Simulation summary

crystal  space group  system  method  remark  result  experimental value
SnZr3CGe3  P3m1  -  MS-B86bl  -  formation enthalpy 0.2 eV per atom  -
NaAgF6  R-3  -  DFT-PBEsol  -  εs 5  -
Ta-Rh-Co compound TaRhCo  P63/mmc, no. 194  -  DFT-PBEsol  -  atomic volume 13 Å³ per atom  -
LaYO3 (lanthanum yttrium oxide)  C2/m, no. 12  -  DFT (LDA)  doubtful: the cell and its end members may not have kept one structure  alloy formation enthalpy from the P-3m1 parent compounds La2O3 and Y2O3 27.75 meV per atom  -
orthorhombic SnPd  -  -  TM  doubtful: the cell isn't fully relaxed  atomic volume 19 Å³ per atom  volume = 18.74 Å³/atom (diffraction)
K2GeBr4  C2/m, no. 12  -  DFT (r2SCAN)  -  atomic volume 32 Å³ per atom  -
CoSbS4  C2/m  -  RPA@r2SCAN  -  formation enthalpy -0.4 eV per atom  -
SO2Cl2 (sulfuryl chloride)  Fdd2, no. 43  at p = 2 GPa  rVV10  -  calculated band gap Eg 3.3 eV  -